Calculated properties

Within HSE06, MnRaTeO6 in P312, no. 149 (under 6 GPa) is found to have a volume per atom of 14.3 Å3/atom.
Within LDA, Co2PtSc in P4/mmm, no. 123 (spin-parallel state) is found to have a volume per atom of 13.0 Å3/atom.
Within SevenNet-0 (machine-learned potential), RuCoNi2Al6 in P3m1 is found to have a volume per atom of 14.2 Å3/atom.
V5Ru in P4/mmm was studied in r²SCAN, where its volume per atom equals 13.2 Å3/atom.
Within MACE-MPA-0 (machine-learned potential), TiSn2O6 in P-31m (P-31m order with 33% unlike pairs) is found to have a volume per atom of 11.7 Å3/atom.
AgYBaSe3 in Cmcm, no. 63 (biaxial ε_∥ = +2%, (001) plane) was studied in r²SCAN, where its volume per atom equals 28.0 Å3/atom. Measurements on unstrained AgYBaSe3 (Cmcm) find a volume of 26.36 Å³/atom (diffraction).
Within PET-OMAD-S (machine-learned potential), Al2MoNbTi in P-1, no. 2 (+2% strain applied along the [001] axis) is found to have a volume per atom of 16.0 Å3/atom.
Mg2Zn2S3Se in R3m was studied in r²SCAN, where its volume per atom equals 21.8 Å3/atom.
GaAlNp in P6/mmm, no. 191 (biaxial ε_∥ = +2.4%, (0001) plane) was studied in PET-OMat-S (machine-learned potential), where its volume per atom equals 19.6 Å3/atom.
Ag2MgGeSe4 in C2, no. 5 was studied in r²SCAN, where its volume per atom equals 25.8 Å3/atom.
Ga2BN3 in Imm2, no. 44 (under 7.5 GPa) was studied in r²SCAN, where its volume per atom equals 9.1 Å3/atom.
Within PET-OMat-S (machine-learned potential), Ga2SnTe in I-42d (-1.5% uniaxial strain along [100]) is found to have a volume per atom of 31.3 Å3/atom.
Within PBEsol, MoTi2Ge6 in C222, no. 21 is found to have a volume per atom of 15.2 Å3/atom.
BaPb2Te3 in P-3m1 was studied in rMS-RPBEl, where its volume per atom equals 38.2 Å3/atom.
PtTa5 in C2/m, no. 12 was studied in PBEsol, where its volume per atom equals 17.1 Å3/atom.
Within r2SCAN+SOC, GaAu3La4 in Pmm2, no. 25 is found to have a volume per atom of 27.7 Å3/atom.
AuZn2Ag in P4/mmm was studied in TM, where its volume per atom equals 15.2 Å3/atom. As measured, AuZn2Ag (Fm-3m) has a volume of 15.60 Å³/atom (diffraction).
Hg3Zn4S3Te4 in R3m was studied in PET-OMat-S (machine-learned potential), where its volume per atom equals 28.3 Å3/atom.
Within rigid-ion Morse (force field), ilmenite nickel titanium trioxide is found to have a volume per atom of 10.4 Å3/atom. In experiments on NiTiO3 (R-3), the volume is 10.08 Å³/atom (diffraction).
Within r²SCAN, WSc6O12 in R-3, no. 148 is found to have a volume per atom of 11.4 Å3/atom. As measured, it has a volume of 11.66 Å³/atom (diffraction).
FeKSe2 in C2/c, no. 15 (biaxial ε_∥ = +0.75%, (001) plane) was studied in r²SCAN, where its volume per atom equals 28.4 Å3/atom.
C26H10F2N4S2 in P-1, no. 2 (under 4 GPa) was studied in HSE06+D3, where its volume per atom equals 9.6 Å3/atom. In experiments on C26H10F2N4S2 (P-1) at ambient pressure, the volume is 11.63 Å³/atom (298 K, diffraction).
Within r²SCAN, Hf5In2Sn in I4/mmm is found to have a volume per atom of 21.4 Å3/atom.
lithium orthoarsenate in P-43n, no. 218 was studied in HSE06, where its volume per atom equals 10.2 Å3/atom.
Within PET-OMat-S (machine-learned potential), VCoSrBaO6 in F-43m, no. 216 is found to have a volume per atom of 11.9 Å3/atom.
Ni2ZrMg in P42/mmc, no. 131 was studied in PET-OMat-S (machine-learned potential), where its volume per atom equals 15.6 Å3/atom.
Within optB88-vdW, WSSe in R3m is found to have a volume per atom of 19.8 Å3/atom.
InGa2BP4 in R3m was studied in GFN1-xTB (tight binding), where its volume per atom equals 20.6 Å3/atom.
elemental rhodium in Cmcm, no. 63 was studied in r²SCAN, where its volume per atom equals 14.0 Å3/atom. In the lab, Rh (Fm-3m) shows a volume of 13.75 Å³/atom (diffraction).
AgBC4PN3 in R3m, no. 160 (-1.2% strain applied along the [11-20] axis) was studied in r²SCAN, where its volume per atom equals 20.2 Å3/atom.
ordered InSb0.2As0.8 in I4/mmm, no. 139 was studied in PET-OMAD-S (machine-learned potential), where its volume per atom equals 23.6 Å3/atom.
BiIrRbO6 in P312, no. 149 was studied in MACE-MPA-0 (machine-learned potential), where its volume per atom equals 19.3 Å3/atom.